| Compound | Symmetry | Case | Theory | Volume [Å³/atom] | measured |
|---|---|---|---|---|---|
| C14H18Br2At2N2 | P-1 | at 4.5 GPa | PBEsol | 9.7 | - |
| Ti4GeN2 | Cmcm | - | r²SCAN | 12.4 | - |
| In4GaP5 | I-4 | - | PBEsol | 24.2 | - |
| monoclinic LuGa₃C₃ | Cc | - | PBEsol | 13.0 | - |
| triclinic Ga₂Te₂ClBr | P1 | ordered variant in P1 | rVV10 | 32.2 | - |
| Cu2CrGeSe4 | I-42m | - | CHGNet 0.3.0 (machine-learned potential) | 22.8 | - |
| trigonal Rb₂Sn₂PBi | P3m1 | - | r²SCAN | 36.3 | - |
| PbTi3O7 | P21/m | +1.5% uniaxial strain along [010] | PBEsol | 12.1 | - |
| tetragonal Hf₇Mo | P4/mmm | - | PBEsol | 20.7 | - |
| tetragonal Li₃PO₄ | I-42m | - | r²SCAN | 9.5 | Li3PO4 (Pnma): volume 9.89 Å³/atom (diffraction) |
| orthorhombic Ti₃Ir₂NiIn₂Si | Amm2 | Pm chemical order, 55% hetero-pairs | SevenNet-0 (machine-learned potential) | 16.0 | - |
| tetragonal Ti₂Co₃Al | P4/mmm | - | TM | 12.5 | - |
| hexagonal Co₅Al | P-62m | at a pressure of 4 GPa | PET-OMat-S (machine-learned potential) | 10.9 | - |
| Ta2Cr3Cu | R-3m | - | PBEsol | 13.3 | - |
| monoclinic Mo₂NbW₈ | C2/m | at a pressure of 6 GPa | r²SCAN | 15.8 | - |
| C15 EuRh₂ | - | biaxially strained by -3.6% in the (001) plane | MACE-MPA-0 (machine-learned potential) | 18.1 | unstrained EuRh2 (Fd-3m): volume 17.73 Å³/atom (diffraction) |
| orthorhombic Ta₃W₁₃ | Amm2 | at a pressure of 2.5 GPa | EAM (force field) | 16.0 | - |
| rhombohedral NiCo₂CuAl₄ | R-3m | - | r²SCAN | 11.8 | - |
| TaTiCo3Cu | R3m | +0.8% uniaxial strain along [0001] | PBEsol | 12.3 | - |
| trigonal WMoAs₂Br₂ | P3m1 | biaxially strained by +1% in the (0001) plane | r²SCAN+rVV10 | 20.9 | - |
| trigonal AlBN₂ | P3m1 | biaxially strained by -0.75% in the (0001) plane | PET-OMat-S (machine-learned potential) | 8.3 | - |
| rhombohedral Cd₂Hg₃Te₅ | R3m | - | BEEF-vdW | 37.9 | - |
| RbTlZn2P2 | P-3m1 | - | PBEsol | 24.1 | - |
| orthorhombic LaAuO₂ | Pnnm | - | HSE06 | 17.1 | - |